BaB2GeO6 (R-3)
functional: DFT (r2SCAN)
volume: 12 Å³ per atom

tetragonal La2TiZnAs2O2 (P-4m2), -1.5% [100] uniaxial strain
functional: DFT (r2SCAN)
volume: 19 Å³ per atom

tetragonal Ti2SiPTe2 (P-4m2)
functional: rVV10
volume: 21 Å³ per atom

CsCl-type RuSi
functional: TM
volume: 12 Å³ per atom

tetragonal SnSe (I4/m), at a pressure of 1 GPa
functional: DFT-PBEsol
volume: 30 Å³ per atom
expt.: SnSe (Fm-3m) at ambient pressure: volume 27.27 Å³/atom (diffraction)

tetragonal Mg4ZrTaFe2Rh8 (I4/mmm)
functional: DFT-PBEsol
volume: 15 Å³ per atom

monoclinic ZnPdAg3 (Cm)
functional: DFT (r2SCAN)
volume: 16 Å³ per atom

rhombohedral MnFeCoNi (R3m), +4.5% biaxial strain parallel to (0001)
functional: DFT-PBEsol
volume: 11 Å³ per atom

Cs2I3BrF2 (I4mm)
functional: DFT-PBEsol
volume: 37 Å³ per atom

reidite (ZrSiO4), at a pressure of 12 GPa
functional: CHGNet 0.3.0 (machine-learned potential)
volume: 10 Å³ per atom
expt.: ZrSiO4 (I41/a) at ambient pressure: volume 10.09 Å³/atom (diffraction)

rhombohedral BaNiF6 (R-3m), +3% biaxial strain parallel to (0001)
functional: DFT (r2SCAN)
volume: 14 Å³ per atom

cubic Mn4Ru8SbAs3 (Pm-3m), -0.75% [001] uniaxial strain
functional: PET-OMat-S (machine-learned potential)
volume: 14 Å³ per atom

C8H9BrN2O3 (P-1)
functional: HSE06+D3
volume: 11 Å³ per atom
expt.: volume 10.96 Å³/atom (298 K, diffraction)

rhombohedral In8As7Sb (R3), +3% [11-20] uniaxial strain
functional: MS-B86bl
volume: 27 Å³ per atom

trigonal CsLaPbF6 (P31c), P3 configuration, 100% heteroatomic pairs
functional: DFT-PBEsol
volume: 17 Å³ per atom

tetragonal BaSrCo4P8 (P4/mmm)
functional: DFT-PBEsol
volume: 17 Å³ per atom

La2Ir5PtCd (Cm)
functional: BEEF-vdW
volume: 20 Å³ per atom

monoclinic C28H20N2O4 (C2/c), at a pressure of 3 GPa
functional: r²SCAN+D3(BJ)
volume: 8 Å³ per atom
expt.: C28H20N2O4 (C2/c) at ambient pressure: volume 9.51 Å³/atom (123 K, diffraction)

orthorhombic Ta2Nb3Ag (Cmmm)
functional: hybrid DFT (HSE06)
volume: 18 Å³ per atom

Ti6Y2N (P-3m1), at 4.5 GPa
functional: hybrid DFT (HSE06)
volume: 18 Å³ per atom

trigonal BaHfAs2O8 (P-3m1)
functional: DFT (r2SCAN)
volume: 16 Å³ per atom

rhombohedral In7PAs4Sb2 (R3m)
functional: BEEF-vdW
volume: 32 Å³ per atom

NiRuCu3 (Imm2)
functional: DFT-PBEsol
volume: 12 Å³ per atom

Sc4ZrFe5 (P4/mmm)
functional: CHGNet 0.3.0 (machine-learned potential)
volume: 15 Å³ per atom

Ta2Ni3PdAu2 (I212121)
functional: DFT-PBEsol
volume: 14 Å³ per atom

SiGe4C3 (I-42m), +3% biaxial strain in the (100) plane
functional: GFN1-xTB (tight binding)
volume: 16 Å³ per atom

triclinic Li2HgSiS3Se (P1)
functional: PET-OMat-S (machine-learned potential)
volume: 22 Å³ per atom

beta-TiCu3
functional: EAM (force field)
volume: 13 Å³ per atom

NaLi3PtO4 (Cm), Cm order with 58% unlike pairs
functional: r²SCAN+rVV10
volume: 11 Å³ per atom

orthorhombic WIrO4 (Cmmm), -1% biaxial strain parallel to (100)
functional: PET-OMAD-S (machine-learned potential)
volume: 11 Å³ per atom

tetragonal CoNiGa2 (P4mm)
functional: DFT-PBEsol
volume: 12 Å³ per atom

trigonal HfRh2P2 (P-3m1)
functional: PET-OMat-S (machine-learned potential)
volume: 16 Å³ per atom